Calculated properties

| crystal | space group | functional | remark | result | experiment |
|---|---|---|---|---|---|
| orthorhombic TiMnGe | Pnma, no. 62 | DFT-r2SCAN | - | net magnetization 0.00 μB/atom | - |
| zircon-type scandium orthoarsenate | - | DFT-r2SCAN | - | ε_∞ 3.84; lowest Γ-point optical vibrational wavenumber 96 cm^-1; max. Gamma-point phonon frequency (incl. LO/TO splitting) 951 cm^-1; average polar-mode frequency ⟨ω⟩ 286 cm^-1 | - |
| orthorhombic KNa₂NiSn₃ | Cmcm, no. 63 | r²SCAN+rVV10, from the Fermi surface | - | mean intraband plasma frequency 2.33 eV | - |
| LiCaCd2 | Fm-3m | DFT-r2SCAN | - | net magnetization 0.00 μB/atom | - |
| trigonal LiY₂RuI₂ | P3̄m1, no. 164 | r²SCAN+rVV10 | - | net magnetization 0.00 μB/atom | - |
| Cu4TiSe4 | P-43m | DFT-HSE06 | - | calculated minimum direct energy gap 2.28 eV | smallest direct gap = 1.35 eV (cubic, Cu-disordered, powder, UV-Vis spectrophotometry) |
| trigonal Li₅Pt₄ | P3̄m1, no. 164 | DFT-PBEsol | - | net magnetization 0.00 μB/atom | - |
| delafossite copper aluminum dioxide | R3̄m, no. 166 | DFT-HSE06 | without LO-TO splitting | highest optical phonon frequency at Γ 773 cm^-1 | highest zone-centre phonon = 773 cm⁻¹ (delafossite 3R, powder, 300 K, Raman spectroscopy) |
| CaBrO2(ClO2) | C2 | HSE06, on the structure from r²SCAN | - | ε_∞ (HSE06) 2.80 | - |
| cubic CdSc₂Se₄ | Fd3̄m, no. 227 | r²SCAN+rVV10, averaged at 300 K | - | average effective mass of holes 0.71 m_0 | - |
| tetragonal ThSe (thorium monoselenide) | P4/nmm, no. 129 | r²SCAN+rVV10 | - | mean atomic volume 26.0 Å³ per atom | ThSe (Fm-3m): volume = 25.19 Å³/atom (diffraction) |
| AcB6 | Im-3m | DFT-r2SCAN | - | net magnetization 0.00 μB/atom | - |